First-principles data

| compound | symmetry | system | theory | remark | result | experimental value |
|---|---|---|---|---|---|---|
| zinc-blende AlP | F-43m | on the r2SCAN structure | RPA | - | B0 91 GPa | bulk modulus 95 GPa |
| cubic nickel(II) oxide | - | structure from r2SCAN with a Hubbard U correction | HSE06 | on the structure from r²SCAN+U | electronic part of the relative permittivity (εel) 5.11 | electronic permittivity 5.7 (experimental column of Table I) |